DFT-PBEsol run on RuIrO4 [P-421m], +3% biaxial strain in the (110) plane finished: volume = 11 Å³ per atom
DFT-r2SCAN run on GaIn3PAs3 [Pmm2, orthorhombic] finished: calculated band gap = 0.4 eV
PW91 run on HfPdSi4 [Amm2], at 4 GPa finished: volume = 15 Å³ per atom
PET-OMat-S (machine-learned potential) run on Zn2Mg2TeSe3 [Fmm2, orthorhombic] finished: shear modulus (Hill average) = 19.79 GPa, Young's modulus (Hill average) = 51.98 GPa, Poisson's ratio (Hill average) = 0.313, longitudinal speed of sound in a polycrystal = 4.160 km/s, transverse speed of sound in a polycrystal = 2.170 km/s, elastic Debye temperature = 241.4 K
PBE0@PBE run on cotunnite (PbCl2) [Pnma], +2.25% biaxial strain in the (010) plane finished: calculated band gap = 5.5 eV; vs experimental value: PbCl2 (Pnma): band gap = 4.86 eV (probably a direct gap, at an unstated temperature, from optical spectra, on microcrystals embedded in NaCl)
DFT-PBE run on PtS2, sheet, +2.4% biaxial strain in its plane finished: ionization energy = 6.3 eV
DFT-PBE run on AlRuNbTi [F-43m, cubic] finished: lattice constant a = 6.335 Å, density = 7.023 g/cm³, mean distance to the nearest neighbour = 2.743 Å, shortest distance from Ti to its first shell of neighbours = 2.743 Å, longest distance from Ti to its first shell of neighbours = 2.743 Å
DFT (LDA) run on In2ScAlN4 [Pm] finished: electron effective mass = 0.19 electron masses
DFT (LDA) run on VCl2 [C2/m, monoclinic] finished: volume = 18 Å³ per atom
PET-OMat-S (machine-learned potential) run on BiSnCuIn [P3m1, trigonal] finished: bulk modulus = 39 GPa
DFT (LDA) run on Ba3W2O8 [R-3m] (remark: doubtful: it includes the strain energy of another functional's geometry) finished: formation energy = -2.7 eV per atom
DFT-PBEsol run on NiAs-type MoN [P63/mmc] finished: formation energy = -0.4 eV per atom; vs experimental value: MoN (phase not stated): formation enthalpy = -17 kcal/mol
DFT (LDA) run on TiV3O8 [Cm] finished: density of states within about 0.4 eV of the Fermi level = 0.448 states/eV per atom, spin polarisation near the Fermi level = 79.04 %, largest spin moment on one atom = 1.100 μB
rigid-ion Morse (force field) run on ordered Mg0.75Zn0.25O [C2/m, monoclinic] (remark: without LO-TO splitting) finished: highest zone-center phonon = 698 cm⁻¹
rev-vdW-DF2 run on 3R-TaS2 [R3m], at 0.5 GPa finished: lowest optical phonon at the zone centre (negative if imaginary) = 227.7 cm⁻¹
DFT-r2SCAN run on SnHfZnMgO6 [R3, rhombohedral], uniaxial strain ∥ [0001]: +2.4% finished: lattice constant a = 5.216 Å, lattice constant c = 14.57 Å, density = 7.006 g/cm³, mean distance to the nearest neighbour = 2.014 Å, shortest distance from Mg to its first shell of neighbours = 2.032 Å, longest distance from Mg to its first shell of neighbours = 2.183 Å